{"formula": "LaOBr", "sg": "Cmcm", "xc": "DFT-HSE06", "theoretical least direct gap [eV]": 5.51, "lab value": "LaOBr (P4/nmm): optical gap 5.35 eV (powder, diffuse reflectance edge)"}
{"formula": "Li2SiO3", "sg": "Cmc2_1", "xc": "DFT-HSE06", "theoretical least direct gap [eV]": 7.50}
{"formula": "Ho2CF2", "sg": "P-3m1", "xc": "DFT-HSE06", "remark": "4f levels left out", "theoretical least direct gap [eV]": 2.13}
{"formula": "TlIO4", "sg": "I4_1/a", "xc": "DFT-HSE06", "theoretical least direct gap [eV]": 3.08}